DFT results

## yttrium gallium aluminum nitride YGaAlN$_3$ (No. 8)
AM05 results
calculated smallest direct gap: 2.443 eV

## AsSbSeTe$_2$ (No. 44)
PET-MAD-S 1.6 (machine-learned potential) results
average volume per atom: 28.4 Å³ per atom

## β-silicon tetrabromide, uniaxial strain ∥ [001]: +0.75%
LDA results
average volume per atom: 30.1 Å³ per atom
lab value: unstrained SiBr4 (P21/c): volume = 33.91 Å³/atom (147 K, diffraction)

## Pb$_3$SnS$_2$Se$_2$ (No. 47), uniaxial strain ∥ [100]: -2%
revPBE results
ΔE vs. the undeformed cell: 2.105 meV per atom
uniaxial stress σ (positive in tension): -1.158 GPa

## titanium ruthenium tungsten nitride TiRuWN$_3$ (No. 6)
MACE-MPA-0 (machine-learned potential) results
average volume per atom: 10.1 Å³ per atom

## Ni$_2$NBr (No. 156)
GGA-PBE results
average volume per atom: 14.6 Å³ per atom

## Rh-Cu-Al compound RhCuAl$_2$ (No. 99)
LDA (VWN) results
near-Fermi-level density of states (DOS, window half-width ≈ 0.2 eV): 0.418 states/eV per atom
mean Fermi speed: 4.861 10⁵ m/s

## Ni-Fe compound Ni$_3$Fe (No. 59), (001) plane strained biaxially by +1%
GGA-PBE results
unit-cell parameter a: 4.099 Å
lattice parameter b: 5.076 Å
c lattice constant: 4.315 Å
density: 8.579 g/cm³
average nearest-neighbor distance: 2.496 Å
minimum first-shell distance around Ni: 2.495 Å

## calcium zinc oxide CaZn$_3$O$_4$ (No. 25)
RPBE results
remark: doubtful
hole conductivity effective mass (directional harmonic mean): 4.481 m_e

## antimony arsenide (No. 160)
GGA-PBEsol results
lowest Γ-point phonon frequency excluding acoustic modes (imaginary reported as negative): 117.0 cm⁻¹

## TaCu (P4/nmm)
GGA-PBE results
near-Fermi-level density of states (DOS, window half-width ≈ 0.2 eV): 0.939 states/eV per atom
mean Fermi speed: 3.192 10⁵ m/s
energy per atom referenced to the CuPt-type structure: -120.8 meV per atom

## Pb2HfTiO6 (P4mm)
GGA-PBE results
remark: doubtful
electron effective mass: 1.03 m_e

## B1 rubidium bromide, (001) plane strained biaxially by -1%
PBE+D3(BJ) results
electron effective mass: 0.37 m_e

## Re-Fe-Pt compound Re$_3$Fe$_3$Pt$_2$ (No. 38), uniaxial strain ∥ [001]: -3%
PET-OMat-S (machine-learned potential) results
ΔE vs. the undeformed cell: 11.75 meV per atom
uniaxial stress σ (positive in tension): -9.535 GPa

## rock-salt BaS (Fm-3m)
PBE+D3 results
calculated smallest direct gap: 2.330 eV
lab value: smallest direct gap = 3.94 eV (NaCl structure, 2 K, at X)

## magnesium silicon nitride (No. 156)
r²SCAN results
calculated smallest direct gap: 2.143 eV
lab value: MgSiN2 (Pna21): smallest direct gap = 6.35 eV (film, optical transmittance)

## Y$_2$PBrCl$_2$ (No. 47)
BLYP results
remark: doubtful: it includes the strain energy of another functional's geometry
heat of formation: -1.78 eV/atom

## lead silicide PbSi$_7$ (No. 6)
PET-OMat-S (machine-learned potential) results
bulk modulus B: 73 GPa

## HfNb$_3$Si$_3$Ge (No. 6), uniaxial strain ∥ [010]: +1%
GGA-PBE results
average volume per atom: 16.3 Å³ per atom

## Ni-Pt compound NiPt (No. 166), uniaxial strain ∥ [0001]: +1.2%
GGA-PBEsol results
average strain perpendicular to the loading direction: -0.286 %

## Co9S8 (Fm-3m)
r²SCAN results
near-Fermi-level density of states (DOS, window half-width ≈ 0.4 eV): 0.410 states/eV per atom

## BiSbSe$_2$Te (No. 160)
HSE results
remark: doubtful: the step to a band edge, which was taken from another method's bands, may not hold here
calculated smallest direct gap: 0.153 eV
lab value: BiSbSe2Te (alloy, R-3m): band gap = 0.26 eV (5 K, onset of infrared transmittance)

## lithium iron telluride Li$_2$FeTe$_2$ (No. 115), (001) plane strained biaxially by +1%
GGA-PBE results
remark: not the ground state
(001) out-of-plane strain: -0.902 %

## iron(II,III) sulfide (No. 216)
LDA+U results
magnetic moment: 0.89 μB per atom
lab value: Fe3S4 (Fd-3m): saturation moment per atom = 0.5343 μB (powder, 5 K, magnetometry)